Simulation summary

ordered InAs0.6Sb0.4 (Cm), point defect Hg(In) (site 2 of 5), Hg doping level: 20%
functional: DFT (PBE)
a: 14.97 Å
unit cell dimension b: 4.441 Å
unit-cell edge length c: 11.08 Å
average distance from the dopant site to its 4 nearest neighbors: 2.703 Å
per-atom volume change ΔV/V_0: -0.378 %

HfSnS4 (P2/m)
functional: PBE+D3(BJ)
average interlayer distance d: 5.789 Å

CdPbSSe (R3m), point defect Zn(Cd), substituted fraction x = 1/7
functional: HSE06@PBE
computed largest gap near E_F: 0.960 eV
computed HOMO-LUMO gap: 0.960 eV

Cs4As3Cl3 (Cm)
functional: optB88-vdW
ΔE_f: -1.2 eV per atom

ordered Ga0.5Al0.5N (11-20) surface (P3m1), 4.7-Å-thick slab
functional: DFT (PBEsol)
computed band-gap energy: 1.6 eV

Pb5S2Se2Te (I4mm)
functional: DFT (PBEsol)
average volume per atom: 28 Å³ per atom

zincblende InSb (110) surface (F-43m), 9.1-Å-thick slab
functional: DFT-LDA
mean nearest-neighbor separation: 2.788 Å
separation of the film's two opposite outermost atomic planes: 7.480 Å
shortest interatomic distance: 2.776 Å

Ni2PtPd3Si3 (Amm2)
functional: PET-OMat-S (machine-learned potential)
polycrystalline shear wave velocity: 2.148 km s⁻¹
Debye temperature (elastic): 302.2 K

PdHf2 (Fm-3m), neutral point defect O(i), cell size N_atoms = 24
functional: DFT (PBE)
N(E) within ~0.4 eV of E_F: 1.239 states/eV per atom

Nb3CN2 (P-6m2), neutral point defect v(C), 24-atom cell, chemical potentials of the pure elements
functional: PET-OMAD-S (machine-learned potential)
formation energy E_f: 1.8 eV

GaAlNAs (P3m1), neutral point defect Ga(N), cell size N_atoms = 36
functional: PBE+D3(BJ)
N(E) within ~0.4 eV of E_F: 0.202 states/eV per atom

PdAu (R-3m), (10-10) surface, 4.1 Å film
functional: PET-OMAD-S (machine-learned potential)
γ_surf: 1.5 J m⁻²

Sc3InAlN5 (I4mm), point defect C(N) (next to 4 In and 2 Sc), C doping level: 10%
functional: DFT (PBEsol)
a: 3.137 Å
unit-cell edge length c: 22.59 Å
average distance from the dopant site to its 6 nearest neighbors: 2.281 Å
per-atom volume change ΔV/V_0: 1.183 %

CsPbBr3 (I4/mcm), neutral point defect v(Pb), cell size N_atoms = 30
functional: DFT (PBE)
average outward movement of the atoms coordinating the defect site: 0.006 Å
maximum displacement of a host atom from its unrelaxed position: 0.699 Å

Cs2Pd3S4 (Fmmm)
functional: optB88-vdW
ΔE_f: -0.9 eV per atom

SnZnTe2 (R3m), 2D sheet, 1 monolayer
functional: rev-vdW-DF2
remark: doubtful
EA: 4.0 eV

Lu2TaNbO8 (P2), point defect N(O) (site 1 of 4), substituted fraction x = 1/16
functional: BLYP
cell spin magnetic moment: 1 Bohr magnetons
max. atomic spin moment m_s: 0.623 Bohr magnetons

PtNiZn2 (110) surface (Pmmm), 10.7-Å-thick slab
functional: vdW-DF-cx
remark: doubtful: it includes the strain energy of another functional's geometry
γ_surf: 2.1 J m⁻²

YGaAlN3 (Cm)
functional: DFT (PBE)
harmonic average of the effective mass of holes over crystal directions: 1.252 mₑ
G_VRH: 66.50 GPa
Hill-averaged Young's modulus: 174.5 GPa
polycrystalline Poisson's ratio ν (Hill average): 0.312
polycrystalline longitudinal sound velocity: 7.116 km s⁻¹
polycrystalline shear wave velocity: 3.717 km s⁻¹

TiOBr (Pmmn), 2D sheet, 1 monolayer
functional: PBE+D3(BJ)
remark: doubtful
cleavage energy: 0.3 J m⁻²

LaMg2In9 (P-3m1)
functional: PET-OMAD-S (machine-learned potential)
average volume per atom: 25 Å³ per atom

La2Co3 (110) surface (Cmce), 8.5-Å-thick slab
functional: DFT (r2SCAN)
remark: doubtful: it includes the strain energy of another functional's geometry
γ_surf: 1.1 J m⁻²

ordered Zr0.25Ti0.75Si (Pm), neutral point defect v(Si) (site 2 of 4), 32-atom cell, chemical potentials of the pure elements
functional: DFT (PBE)
formation energy E_f: 2.6 eV

PbSe (Cmcm), sheet, 2 layers
functional: rev-vdW-DF2
EA: 3.6 eV
experiment: PbSe (Fm-3m): electron affinity 4.2 eV

Ni3Bi4 (001) surface (C2/m), 5.5-Å-thick slab
functional: SevenNet-l3i5 (machine-learned potential)
γ_surf: 0.1 J m⁻²

AlInGa2O6 (R3)
functional: MACE-MPA-0 (machine-learned potential)
C44: 72.32 GPa
maximum phonon frequency at Γ (simulation cell): 644.2 cm^-1
ΔE_mix vs. R3 AlIn3O6 and R3 AlGa3O6: 14.95 meV/atom
polycrystalline Poisson's ratio ν (Hill average): 0.307
polycrystalline longitudinal sound velocity: 7.014 km s⁻¹
polycrystalline shear wave velocity: 3.704 km s⁻¹

rhombohedral GeSe
functional: PET-OMAD-S (machine-learned potential)
bulk modulus: 40 GPa
experiment: GeSe (Pnma): bulk modulus 37.9 GPa

rhombohedral LaAlO3 (R-3c), (11-20) surface, 8.0 Å film
functional: DFT (PBEsol)
mean nearest-neighbor separation: 1.959 Å
separation of the film's two opposite outermost atomic planes: 7.335 Å
shortest interatomic distance: 1.821 Å

ScInGa2B4N8 (C2)
functional: DFT (PBEsol)
average bond length from In to its 4 closest atoms: 2.104 Å
average bond length from Sc to its 4 closest atoms: 2.064 Å

GaNbO4 (010) surface (Cmmm), 6.7-Å-thick slab
functional: DFT (r2SCAN)
EA: 4.2 eV

CsCl-type CsI (110) surface (Pm-3m), 16.5-Å-thick slab
functional: DFT (PBEsol)
remark: doubtful: it includes the strain energy of another functional's geometry
γ_surf: 0.1 J m⁻²

WS2 (P63/mmc)
functional: GLLB-SC
CBM effective mass: 0.52 mₑ